DFT results

Al$_{5}$PAs$_{4}$ [R$\bar{3}$m], +3.6% [0001] uniaxial strain by PBEsol -> cell volume per atom 17.9 Å³/atom
Sn$_{2}$In$_{3}$IrScY$_{2}$ [Amm2] by HSE06 -> cell volume per atom 23.3 Å³/atom
Ac$_{2}$SH$_{4}$ [R$\bar{3}$m] by SevenNet-0 (machine-learned potential) -> cell volume per atom 16.9 Å³/atom
Ti$_{2}$TaS$_{2}$Se$_{4}$ [P3m1] by rev-vdW-DF2 -> cell volume per atom 21.5 Å³/atom
Mn$_{4}$FePtNi$_{4}$ intermetallic [P4mm] by HSE06 -> cell volume per atom 13.2 Å³/atom
SbNi$_{8}$CuSn$_{2}$ [P3m1] by r²SCAN -> cell volume per atom 12.7 Å³/atom
Ti$_{10}$Zn$_{8}$AlGa intermetallic [I4/mmm] by SG4 -> cell volume per atom 15.0 Å³/atom
indium(III) nitride by r²SCAN -> cell volume per atom 15.6 Å³/atom; vs expt.: volume = 15.39 Å³/atom (diffraction)